DFT results

| Crystal | Symmetry | Case | expt. | Method | Remark | Result |
|---|---|---|---|---|---|---|
| Ba4Sr3MgSi4 | Pm | - | - | PBEsol+D3(BJ) | doubtful: the gap is so narrow that the bands may be crossed or inverted | calculated smallest valence-to-conduction band gap at the same k-point 0.052 eV |
| CuGaSi₂O₆ | R3 | +2% biaxial strain in the (0001) plane | - | HSE | - | calculated smallest valence-to-conduction band gap at the same k-point 2.466 eV; energy difference ΔE with respect to the unstrained lattice 11.77 meV per atom; mean biaxial stress (tension positive) 10.71 GPa |
| Al₃GaBP₅ | Cm | -1% uniaxial strain along [001] | - | r²SCAN | - | calculated smallest valence-to-conduction band gap at the same k-point 1.352 eV |
| CsScS2 | P63/mmc | - | - | revM06 | - | calculated smallest valence-to-conduction band gap at the same k-point 4.954 eV |
| Ba₂Ag₂ZnO₂Se₂ | I4/mmm | - | - | M08-HX | - | calculated smallest valence-to-conduction band gap at the same k-point 4.321 eV |
| C₂H₆Br₅SeTa | Cmc2₁ | +0.8% biaxial strain in the (100) plane | - | r2SCAN+D3(BJ) | - | calculated smallest valence-to-conduction band gap at the same k-point 2.286 eV |
| InGaS₃ | Cmc2₁ | +1.2% biaxial strain in the (010) plane | unstrained InGaS3 (P61): band gap = 2.73 eV (imaging spectroscopic ellipsometry) | HSE06+D3(BJ) | - | calculated smallest valence-to-conduction band gap at the same k-point 2.736 eV |
| CdZnPbSe₄ | I4̄ | - | - | PBE0 | - | calculated smallest valence-to-conduction band gap at the same k-point 1.694 eV |
| Cs₃KRb₂Te₆ | Imm2 | - | - | HSE | - | calculated smallest valence-to-conduction band gap at the same k-point 1.995 eV |
| Ga₅NPAs₃ | Cm | at 8 GPa | - | WC | doubtful: the gap is so narrow that the bands may be crossed or inverted | calculated smallest valence-to-conduction band gap at the same k-point 0.110 eV |
| NiMoF6 | R-3 | - | - | HSE | - | calculated smallest valence-to-conduction band gap at the same k-point 2.340 eV; shear modulus (VRH average) 26.02 GPa; VRH Young's modulus 57.61 GPa; C11 48.44 GPa; C12 -7.21 GPa; C13 22.39 GPa |
| TlHBr₂ | I4/mcm | +3% shear strain between [110] and [001] | - | HSEsol | - | calculated smallest valence-to-conduction band gap at the same k-point 3.311 eV; harmonic mean of the directional hole effective masses 0.595 mₑ |
| SnSe2 | R-3m | - | SnSe2 (CdI2 type, P-3m1): smallest direct gap = 1.97 eV (single crystal, 77 K, allowed direct transitions, optical absorption edge) | DFT-LDA | doubtful: the gap is so narrow that the bands may be crossed or inverted | calculated smallest valence-to-conduction band gap at the same k-point 0.378 eV |
| zircon-type scandium vanadate | I4₁/amd | - | optical gap = 3.49 eV (77 K, lowest band of the luminescence excitation spectrum) | HSE | - | calculated smallest valence-to-conduction band gap at the same k-point 4.244 eV; median energy of optical excitations 8.590 eV |
| cubic potassium cadmium fluoride | - | - | - | TPSS | - | calculated smallest valence-to-conduction band gap at the same k-point 4.906 eV |
| C₁₀H₁₆O₅ | P1 | at 1 GPa | - | RS-DDH | - | calculated smallest valence-to-conduction band gap at the same k-point 9.365 eV |
| La₂Hf₂O₅Se₂ | I4/mmm | - | - | HSE03 | - | calculated smallest valence-to-conduction band gap at the same k-point 2.593 eV |
| Y₂ScGaN₄ | Pmm2 | - | - | revTPSS | - | calculated smallest valence-to-conduction band gap at the same k-point 0.535 eV |
| La₄PtO₈ | Cmmm | on the lattice of La4NiO8 | - | DD-r2SCANH | - | calculated smallest valence-to-conduction band gap at the same k-point 3.975 eV |
| CaZnO₂ | Pmmn | +1.2% biaxial strain in the (001) plane | - | vdW-DF2 | - | calculated smallest valence-to-conduction band gap at the same k-point 3.162 eV |
| Ba3CaAg4Se2Te2F4 | I4mm | - | - | r2SCAN+D4 | - | calculated smallest valence-to-conduction band gap at the same k-point 1.498 eV |
| InAlN₂ | P3m1 | - | Al0.5In0.5N (alloy, wurtzite, P63mc): optical gap = 2.56 eV (film, sputtered on sapphire, degenerate n-type 10^20-10^21 cm-3, Burstein-Moss shifted) | DFT-LDA | - | calculated smallest valence-to-conduction band gap at the same k-point 0.750 eV |
| CH₅NO₂ | Pc | - | - | HSE06+D3 | - | calculated smallest valence-to-conduction band gap at the same k-point 6.755 eV |
| AuNaS | Cmcm | - | - | PBE0 | - | calculated smallest valence-to-conduction band gap at the same k-point 4.061 eV |
| C₈H₈Br₄ | P2₁/c | at 0.5 GPa | - | HSE06+D3(BJ) | - | calculated smallest valence-to-conduction band gap at the same k-point 4.556 eV; harmonic mean of the directional hole effective masses 1.375 mₑ |
| bismuth sulfobromide | P3m1 | - | BiSBr (Pnma): smallest direct gap = 1.97 eV (nanostructure, diffuse reflectance) | r²SCAN | - | calculated smallest valence-to-conduction band gap at the same k-point 2.019 eV |
| B1 cadmium sulfide | - | - | CdS (wurtzite, P63mc): band gap = 2.42 eV (at Γ) | GW (G₀W₀@PBE) | - | calculated smallest valence-to-conduction band gap at the same k-point 2.426 eV |
| RbCaLuF₆ | P6̄ | - | - | PBE0-1/3 | - | calculated smallest valence-to-conduction band gap at the same k-point 11.34 eV |
| Ag3LaGa2O6 | C2/m | +2% uniaxial strain along [100], other dimensions held | - | HSE | - | calculated smallest valence-to-conduction band gap at the same k-point 2.199 eV; harmonic mean of the directional hole effective masses 1.252 mₑ; energy difference ΔE with respect to the unstrained lattice 3.146 meV per atom; uniaxial stress (tension positive) 3.510 GPa |
| AgIrS₂ | P3̄m1 | on the lattice of NaIrS2 | - | HISS | - | calculated smallest valence-to-conduction band gap at the same k-point 2.257 eV; C11 195.4 GPa; C12 72.40 GPa; C13 69.09 GPa; C33 111.3 GPa; C44 -3.70 GPa |
| perovskite SrBiO₃ | - | +3% biaxial strain in the (010) plane, other dimensions held | - | HSE | - | calculated smallest valence-to-conduction band gap at the same k-point 1.967 eV; median energy of optical excitations 5.307 eV |
| C7H8O | P21 | - | - | HSE06+D3(BJ) | - | calculated smallest valence-to-conduction band gap at the same k-point 5.351 eV; harmonic mean of the directional hole effective masses 2.226 mₑ |